Calculated properties

## tetragonal Cu4S3O (space group #121)
DFT-HSE06 results
average DOS within approximately ±0.4 eV of the Fermi level: 0.335 states/eV per atom
highest zone-center phonon frequency of the computed cell: 396.8 cm-1
E_mix (ref. CuO and CuS, both P42/mmc): 51.69 meV atom⁻¹

## ReMoSSe3 (space group P3m1)
HSE06+D3(BJ) results
bulk modulus B0: 66 GPa

## PtAg3 (space group Pm-3m), +2% uniaxial strain along [001]
DFT-r2SCAN results
remark: without LO-TO splitting
highest-frequency Γ mode without LO–TO splitting: 176 cm-1

## CdAlGaSe3Te (space group P1), -1.5% biaxial strain in the (100) plane
DFT-r2SCAN results
remark: without LO-TO splitting
highest-frequency Γ mode without LO–TO splitting: 360 cm-1

## tetragonal SnIn2S (space group #122)
DFT-PBEsol results
atomic volume: 30.5 Å3/atom

## orthorhombic PtCo4 (space group #71)
r²SCAN+rVV10 results
atomic volume: 11.7 Å3/atom

## rhombohedral CdTiO3 (cadmium titanate) (space group #161), using the MgTiO3 cell parameters
evGW0@r²SCAN results
computed Eg (direct): 4.444 eV
measured: unstrained CdTiO3 (Pnma): band gap = 2.8 eV (powder, diffuse reflectance)

## orthorhombic AlGa2N2P (space group #44)
optB88-vdW results
remark: doubtful: it includes the strain energy of another functional's geometry
formation enthalpy: -0.70 eV/atom

## rhombohedral ordered Ge0.6Si0.4 (space group #166)
DFT-r2SCAN results
computed Eg (direct): 1.075 eV

## tetragonal GaMnV (space group #107), uniaxial [001] strain of +1.5%
DFT (LDA) results
average DOS within approximately ±0.2 eV of the Fermi level: 1.028 states/eV per atom
mean carrier speed at the Fermi energy: 2.121 10⁵ m/s
strain energy: 1.534 meV atom⁻¹
uniaxial stress (tension positive): 2.968 GPa

## LiGaSeS (space group I212121)
AM05 results
atomic volume: 21.6 Å3/atom

## rhombohedral ordered ZnAl0.5Ga1.5O4 (space group #166)
DFT-r2SCAN results
lowest ω_opt(Γ) (< 0 if imaginary): 134.0 cm-1
orientationally averaged electronic relative permittivity εr,∞: 3.682
long-wavelength refractive index n∞ averaged over polarisation directions: 1.919
extraordinary minus ordinary refractive index: -0.021

## orthorhombic SnIr3Ti3Li3Si2 (space group #44)
r²SCAN+D3(BJ)-ATM results
remark: doubtful
electron band mass: 0.77 m₀

## tetragonal ordered W0.5Mo0.5Ge0.5Si1.5 (space group #123)
MS-B86bl results
formation enthalpy: -0.31 eV/atom

## hexagonal RuMg3 (space group #194)
WC results
average DOS within approximately ±0.2 eV of the Fermi level: 0.606 states/eV per atom

## Pt3Ni2Au (space group P4/mmm)
PBEsol+SOC results
average DOS within approximately ±0.2 eV of the Fermi level: 1.329 states/eV per atom
maximum site-projected spin moment: 0.585 μ_B
magnitude of the largest atomic orbital magnetic moment: 0.073 μ_B

## tetragonal TlHg2LiS4 (space group #121)
MS2 results
remark: doubtful: it includes the strain energy of another functional's geometry
formation enthalpy: -0.40 eV/atom

## CdSnS2 (space group R-3m), on the lattice of PbSnS2
DFT-r2SCAN results
remark: without LO-TO splitting
highest-frequency Γ mode without LO–TO splitting: 210 cm-1

## trigonal Mn3LiS4F2 (space group #164)
r²SCAN+rVV10 results
formation enthalpy: -1.54 eV/atom

## rhombohedral V2HfC2 (space group #166)
MACE-MPA-0 (machine-learned potential) results
formation enthalpy: -0.57 eV/atom

## orthorhombic ordered Rb0.5Li0.5TaO3 (space group #25)
DFT-HSE06 results
formation enthalpy: -2.71 eV/atom

## hexagonal AuYSi (space group #186)
rSCAN results
atomic volume: 20.6 Å3/atom
measured: volume = 20.03 Å³/atom (diffraction)

## SiSe2 (space group I-42d)
DFT-PBEsol results
atomic volume: 25.5 Å3/atom
measured: SiSe2 (Ibam): volume = 28.28 Å³/atom (diffraction)

## AuPt3 (space group Pmmm), on the lattice of RhPt3
HSE12s results
computed bandgap energy: 0.00 eV

## trigonal In2Ni9Sb (space group #164)
DFT-r2SCAN results
theoretical density: 9.677 g cm⁻³
average nearest-neighbor distance: 2.593 Å
unit-cell parameter a: 5.224 Å
unit-cell parameter c: 6.386 Å
average distance between In and its 12 nearest neighbours: 2.616 Å
average distance between Sb and its 12 nearest neighbours: 2.600 Å

## trigonal ZnMg5Te6 (space group #157)
r²SCANh results
computed bandgap energy: 3.37 eV

## monoclinic TaRbOI2Br2 (space group #5)
DFT (LDA) results
remark: doubtful
E_mix (ref. RbTaOBr4 and RbTaOI4, both C2): 1.745 meV atom⁻¹

## KB3S5 (space group P1), +1.2% uniaxial strain along [010]
DFT-PBEsol results
lowest ω_opt(Γ) (< 0 if imaginary): 65.75 cm-1

## cubic AgPd (space group #221)
DFT (LDA) results
mean carrier speed at the Fermi energy: 4.058 10⁵ m/s

## hexagonal ordered BaZnSi0.5Ge0.5 (space group #187), using the Ba2Zn2SiSn cell parameters
DFT-PBEsol results
average DOS within approximately ±0.2 eV of the Fermi level: 0.251 states/eV per atom

## Co2RhAl3 (space group Cmmm)
DFT-PBEsol results
atomic volume: 11.9 Å3/atom

## orthorhombic K4FrBr5 (space group #71), +3.6% axial strain along [010] at fixed cross-section
DFT-PBEsol results
lowest ω_opt(Γ) (< 0 if imaginary): 24.44 cm-1
orientationally averaged electronic relative permittivity εr,∞: 2.605
long-wavelength refractive index n∞ averaged over polarisation directions: 1.614